Computed values

Fe2P-type BaCl2, -2% uniaxial strain along [0001] by CHGNet 0.3.0 (machine-learned potential) → volume 30.2 Å³ per atom [measured: unstrained BaCl2 (Fm-3m): volume 32.95 Å³/atom (diffraction)]
PbSnSSe (Pm) by GW (G0W0@PBE) → theoretical band gap 0.82 eV
PbSi3C2Ge2 (P3m1) by GGA-PBE → density of states within about 0.2 eV of the Fermi level 0.209 states/eV per atom
Rb2Mg8YLuSb8 (C2/m) by GGA-PBEsol → volume 29.0 Å³ per atom